Simulation summary

SnMn3 (space group #194) by DFT (r2SCAN) -> density of states within about 0.4 eV of the Fermi energy 0.827 states/eV per atom, degree of spin polarisation around EF -30.89 %, largest single-site spin moment (m_max) 3.106 μ_B [expt.: ordered moment 3 μB (hexagonal, AB-stacked breathing kagome, for Mn, neutron diffraction)]
Hf4CN (space group I-4m2) by DFT (r2SCAN) -> density of states within about 0.4 eV of the Fermi energy 0.390 states/eV per atom
TiSiGe2 (space group #115), SL with (m, n) = (3, 3) by DFT (r2SCAN) -> density of states within about 0.4 eV of the Fermi energy 0.297 states/eV per atom
SnVSe4 (space group #164) by DFT (PBE) -> density of states within about 0.4 eV of the Fermi energy 0.495 states/eV per atom, degree of spin polarisation around EF 68.09 %, largest single-site spin moment (m_max) 1.673 μ_B